Simulation summary

At the LDA level, ordered MgSn0.5Ge0.5O3 (No. 146) shows a mean atomic volume of 10.2 Å³/atom.
According to PBE, Co2Ni2CuPd (No. 156) ([0001] axis strained uniaxially by +2%) has a mean atomic volume of 12.1 Å³/atom.
At the revPBE level, PbGeCSi (No. 160) (at a pressure of 8 GPa) shows a mean atomic volume of 17.5 Å³/atom.
At the MACE-MPA-0 (machine-learned potential) level, LuGaAl2O6 (No. 146) shows a mean atomic volume of 10.1 Å³/atom.
As measured, Pd (Fm-3m) has a volume of 14.71 Å³/atom (diffraction). At the MEAM (force field) level, palladium (No. 139) shows a mean atomic volume of 14.7 Å³/atom.
In the lab, Ru (P63/mmc) shows a volume of 13.55 Å³/atom (diffraction). At the LDA level, ruthenium metal (No. 229) shows a mean atomic volume of 13.4 Å³/atom.
In the lab, InN (P63mc) shows a volume of 15.39 Å³/atom (diffraction). According to PET-OMAD-S (machine-learned potential), InN (F-43m) has a mean atomic volume of 15.5 Å³/atom.
According to PBE, PbZnSe2 (P3m1) has a mean atomic volume of 30.8 Å³/atom.
According to WC, ordered GaP0.5As0.5 (No. 8) has a mean atomic volume of 21.8 Å³/atom.
According to PET-OMAD-S (machine-learned potential), ordered Ti5Ge2.5Si0.5 (No. 38) (ε_biax = +1% in the (100) plane) has a mean atomic volume of 15.8 Å³/atom.
At the PBE+D3(BJ) level, NbMoSSe3 (P3m1) (-1% uniaxial strain along [1-100]) shows a mean atomic volume of 19.6 Å³/atom.
According to PBEsol, ordered Pb2SnSe2Te0.5S0.5 (No. 38) has a mean atomic volume of 28.3 Å³/atom.